First-principles data

Task: estimate the DFT-PBEsol result for LuIn3 (Pm-3m).
Answer: lowest zone-center optical phonon frequency (negative if imaginary) 90.09 cm⁻¹

Q: What does SevenNet-0 (machine-learned potential) give for Co6Cd2CN (P4/mmm)?
A: The formation energy per atom is 0.00 eV per atom.

Task: estimate the DFT (LDA) result for FeSi-type RuSi (P213) (+1.5% biaxial strain in the (001) plane).
Answer: V/N 13.0 Å3/atom

Task: estimate the DFT-PBEsol result for CaH2GeO4 (I-42d).
Answer: formation energy per atom -1.95 eV per atom

Q: What does PET-OMat-S (machine-learned potential) give for W4Ni3 (Fmm2)?
A: The V/N is 13.9 Å3/atom.

Task: estimate the DFT (r2SCAN) result for Ag3ScF2Cl4 (I4/mmm).
Answer: calculated energy gap 3.03 eV

Q: What does RPBE give for MnCuTe2 (P-3m1)?
A: The formation energy per atom is -0.10 eV per atom.

Task: estimate the DFT-PBE result for an isolated sheet of HfNbS4.
Answer: density of states within about 0.2 eV of the Fermi energy 0.410 states/eV per atom

In the lab, FeCl2 (R-3m) shows a volume of 21.91 Å³/atom (diffraction).
Task: estimate the DFT-PBEsol result for FeCl2 (Pnn2).
Answer: V/N 19.2 Å3/atom

Task: estimate the MACE-MPA-0 (machine-learned potential) result for MnNiS2 (R-3m).
Answer: V/N 14.9 Å3/atom

Task: estimate the PET-OMat-S (machine-learned potential) result for PdPtS2 (Pmm2).
Answer: V/N 19.2 Å3/atom

Task: estimate the GFN1-xTB (tight binding) result for SnGe3 (P6_3mc) (+0.5% biaxial strain in the (0001) plane).
Answer: V/N 26.3 Å3/atom